{"compound": "tetragonal Lu2O5Pb2", "space_group": "P4/mmm", "method": "WC", "calculated bandgap energy [eV]": 0.52}
{"compound": "cubic Cr2P", "space_group": "Fm-3m", "method": "PBEsol", "total magnetic moment per atom [μB/atom]": 1.13}
{"compound": "orthorhombic Fe5Ni4Si3", "space_group": "Imm2", "method": "r2SCAN", "E_f [eV/atom]": -0.31}
{"compound": "tetragonal Hf2NZr", "space_group": "P4/nmm", "method": "LDA", "density of electronic states g(E) within roughly 0.2 eV on either side of the Fermi level [states/eV per atom]": 0.717}
{"compound": "monoclinic Cl6InTl", "space_group": "C2", "method": "HSE06+D3", "unit cell dimension a [angstrom]": 6.555, "unit-cell edge length b [angstrom]": 11.35, "c [angstrom]": 6.548, "volumetric mass density [g cm⁻³]": 3.839, "mean nearest-neighbor separation [angstrom]": 2.540, "lattice angle β of the conventional cell [deg]": 109.1}
{"compound": "tetragonal Cu6InV", "space_group": "P4/mmm", "method": "PBEsol", "remark": "not the ground state", "single-crystal elastic constant C13 [GPa]": 135.9, "single-crystal elastic constant C33 [GPa]": 158.8, "single-crystal elastic constant C44 [GPa]": 93.03, "largest single-site spin moment (m_max) [μ_B]": 1.357, "Voigt-Reuss-Hill Poisson ratio ν_VRH": 0.352, "longitudinal sound velocity v_l (polycrystalline) [km s⁻¹]": 4.849}
{"compound": "CdRuGa", "space_group": "Cmcm", "system": "on the lattice of MgRuGa", "method": "PBEsol+DMFT", "largest persistent d-electron local moment in the paramagnet [μ_B]": 0.091, "maximum equal-time d-shell moment [μ_B]": 1.401, "effective mass enhancement": 1.142}
{"compound": "cubic Cu4HfMg", "space_group": "F-43m", "method": "PET-OMAD-S (machine-learned potential)", "lowest optical phonon frequency at Γ (imaginary shown as negative) [1/cm]": 105.5}
{"compound": "rhombohedral AsCa2Ni3", "space_group": "R-3m", "system": "+3.6% shear deformation between [0001] and [11-20]", "method": "r2SCAN", "density of electronic states g(E) within roughly 0.2 eV on either side of the Fermi level [states/eV per atom]": 0.539, "E(ε) − E(0) [meV atom⁻¹]": 2.156, "shear stress [GPa]": 1.186}
{"compound": "monoclinic Cd4SSeTe2", "space_group": "C2/m", "method": "PET-OMat-S (machine-learned potential)", "remark": "without LO-TO splitting", "maximum zone-center phonon frequency (no LO-TO splitting) [1/cm]": 170}
{"compound": "tetragonal Cl5Rb2SeV", "space_group": "I4mm", "method": "PBEsol", "remark": "doubtful", "direction-averaged hole mass m_h (harmonic mean) [m₀]": 1.534}
{"compound": "shandite-type Co3S2Sn2", "system": "(10-10) biaxial strain, ε_∥ = -1.5%, ε_⊥ = 0", "method": "PBEsol", "density of electronic states g(E) within roughly 0.2 eV on either side of the Fermi level [states/eV per atom]": 0.536, "near-E_F spin polarization [%]": 19.72, "largest single-site spin moment (m_max) [μ_B]": 0.311, "E(ε) − E(0) [meV atom⁻¹]": 6.821, "average of the two in-plane principal stresses (tension taken as positive) [GPa]": -4.822, "measured": "unstrained Co3S2Sn2 (rhombohedral shandite-type kagome, R-3m): ordered moment 0.269 μB (for Co, 2 K, neutron powder diffraction)"}
{"compound": "NiAs-type BaO", "space_group": "P6_3/mmc", "system": "at 16 gigapascals", "method": "LDA", "average volume per atom [Å³/atom]": 16.7}
{"compound": "trigonal LaO6OsSb", "space_group": "P312", "method": "r2SCAN", "E_f [eV/atom]": -2.07}
{"compound": "Cr4BC", "space_group": "I422", "system": "+1.6% biaxial strain in the (001) plane", "method": "PBEsol+DMFT", "largest persistent d-electron local moment in the paramagnet [μ_B]": 0.225, "maximum equal-time d-shell moment [μ_B]": 1.915, "effective mass enhancement": 1.264}
{"compound": "hexagonal C2SiTi", "space_group": "P6_3mc", "method": "LDA", "direction-averaged hole mass m_h (harmonic mean) [m₀]": 0.536}
{"compound": "hexaiodobenzene (C6I6)", "method": "PET-OMAD-S+D3(BJ) (machine-learned potential)", "average volume per atom [Å³/atom]": 22.4, "measured": "volume 25.07 Å³/atom (100 K, diffraction)"}
{"compound": "C10H4F2O2Se", "space_group": "Pnma", "method": "rVV10", "direction-averaged hole mass m_h (harmonic mean) [m₀]": 4.195, "Voigt–Reuss–Hill shear modulus [GPa]": 5.21, "polycrystalline Young's modulus (Hill) [GPa]": 13.98, "Voigt-Reuss-Hill Poisson ratio ν_VRH": 0.340}
{"compound": "tetragonal Ag4Mg2Sr", "space_group": "I4/mmm", "system": "ε_[110] = +2%, uniaxial", "method": "r2SCAN", "remark": "doubtful", "density of electronic states g(E) within roughly 0.2 eV on either side of the Fermi level [states/eV per atom]": 0.329}
{"compound": "Pb5CdSeTe5", "space_group": "P3m1", "system": "-1.6% biaxial strain in the (0001) plane", "method": "HSE06", "unit cell dimension a [angstrom]": 4.444, "c [angstrom]": 22.42, "volumetric mass density [g cm⁻³]": 8.077, "mean nearest-neighbor separation [angstrom]": 3.143, "shortest Pb–neighbor distance in the first coordination shell [angstrom]": 3.087, "longest center-to-vertex distance in the Pb coordination polyhedron [angstrom]": 3.253}
{"compound": "tetragonal AuBiCa", "space_group": "P4/nmm", "method": "PBEsol", "E_f [eV/atom]": -0.62}
{"compound": "monoclinic BGa3N2Sb2", "space_group": "Pm", "method": "LDA", "average volume per atom [Å³/atom]": 16.3}
{"compound": "hexagonal Al3Pd2Y", "space_group": "P6/mmm", "method": "PET-OMAD-S (machine-learned potential)", "lowest optical phonon frequency at Γ (imaginary shown as negative) [1/cm]": 104.0}
{"compound": "rhombohedral FeLa2NiO6", "space_group": "R-3", "method": "SCAN", "remark": "doubtful: the run may have ended in a false, metastable or unconverged electronic or spin state", "density of electronic states g(E) within roughly 0.2 eV on either side of the Fermi level [states/eV per atom]": 0.481, "near-E_F spin polarization [%]": -100, "largest single-site spin moment (m_max) [μ_B]": 1.956}
{"compound": "triclinic Se3SnTl2", "space_group": "P-1", "method": "HSE06", "calculated bandgap energy [eV]": 1.20, "measured": "Se3SnTl2 (Pnma): band gap 1.3 eV"}
{"compound": "monoclinic ordered Zr0.5Ti0.5N", "space_group": "C2/m", "system": "ε_[100] = -3%, uniaxial", "method": "r2SCAN", "unit cell dimension a [angstrom]": 10.07, "unit-cell edge length b [angstrom]": 3.160, "c [angstrom]": 5.485, "volumetric mass density [g cm⁻³]": 6.450, "mean nearest-neighbor separation [angstrom]": 2.155, "shortest Ti–neighbor distance in the first coordination shell [angstrom]": 2.123}
{"compound": "Ta6MoW4Cu", "space_group": "Imm2", "method": "EAM (force field)", "lowest optical phonon frequency at Γ (imaginary shown as negative) [1/cm]": 70.78}
{"compound": "rhombohedral Al2MgS4", "space_group": "R-3m", "method": "r2SCAN+D3(BJ)", "E_f [eV/atom]": -1.44}
{"compound": "monoclinic In2KNaO2", "space_group": "Cm", "method": "B1WC", "calculated smallest direct gap [eV]": 1.367}
{"compound": "hexagonal AlPd2", "space_group": "P6_3/mmc", "system": "keeping the Pd2Pb lattice", "method": "HSE06", "calculated bandgap energy [eV]": 0.00}
{"compound": "triclinic C18H14O2S2", "space_group": "P-1", "system": "at 4 gigapascals", "method": "PET-MAD-S 1.6+D3(BJ) (machine-learned potential)", "average volume per atom [Å³/atom]": 8.5, "measured": "C18H14O2S2 (P-1) at ambient pressure: volume 10.94 Å³/atom (293 K, diffraction)"}
{"compound": "trigonal HfMn2O9Pb3", "space_group": "P-3m1", "method": "r2SCAN", "E_f [eV/atom]": -2.08}